{"formula": "Ca₃Sb₂", "sg": "P3̄m1", "xc": "HSE", "calculated smallest valence-to-conduction band separation at the same k-point [eV]": 2.01, "theoretical density [g/cm^3]": 3.54, "energy above the convex hull of competing phases [meV/atom]": 21}
{"formula": "Mg₅ZrTa₂N₈", "sg": "P1̄", "xc": "r²SCAN", "calculated smallest valence-to-conduction band separation at the same k-point [eV]": 1.77}
{"formula": "ZnO", "sg": "F4̄3m", "xc": "HSE", "calculated smallest valence-to-conduction band separation at the same k-point [eV]": 2.40, "lab value": "band gap = 3.27 eV (zinc blende)"}
{"formula": "CsCu2VTe4", "sg": "Ama2", "xc": "r²SCANh", "calculated smallest valence-to-conduction band separation at the same k-point [eV]": 1.48, "theoretical density [g/cm^3]": 5.30, "energy above the convex hull of competing phases [meV/atom]": 29}
{"formula": "BiCdO₂Br", "sg": "Pnma", "xc": "HSE06+D3", "calculated smallest valence-to-conduction band separation at the same k-point [eV]": 3.51, "theoretical density [g/cm^3]": 7.64, "energy above the convex hull of competing phases [meV/atom]": 45}
{"formula": "Mg₂Hf(CN₂)N₂", "sg": "P3̄m1", "xc": "HSE", "calculated smallest valence-to-conduction band separation at the same k-point [eV]": 3.67}
{"formula": "Ga₂Al₅P₅S₃", "sg": "Pmc2₁", "xc": "r²SCANh", "calculated smallest valence-to-conduction band separation at the same k-point [eV]": 3.32, "theoretical density [g/cm^3]": 2.75}
{"formula": "PdSi₂O₅", "sg": "Pnma", "xc": "HSE", "calculated smallest valence-to-conduction band separation at the same k-point [eV]": 3.16, "theoretical density [g/cm^3]": 2.53}
{"formula": "MgSiAs₂", "sg": "P4̄2c", "xc": "HSE", "calculated smallest valence-to-conduction band separation at the same k-point [eV]": 1.16, "lab value": "MgSiAs2 (I-42d): band gap = 1.83 eV"}
{"formula": "CaNb₂O₄", "sg": "Pbcm", "xc": "HSE", "calculated smallest valence-to-conduction band separation at the same k-point [eV]": 2.36, "calculated band gap including spin-orbit coupling [eV]": 2.16}
{"formula": "Hf(SeO₃)₂", "sg": "P3̄", "xc": "HSE", "calculated smallest valence-to-conduction band separation at the same k-point [eV]": 5.77, "calculated band gap including spin-orbit coupling [eV]": 5.19}
{"formula": "HfZr₂Ta₂O₁₁", "sg": "C2", "xc": "HSE", "calculated smallest valence-to-conduction band separation at the same k-point [eV]": 5.02}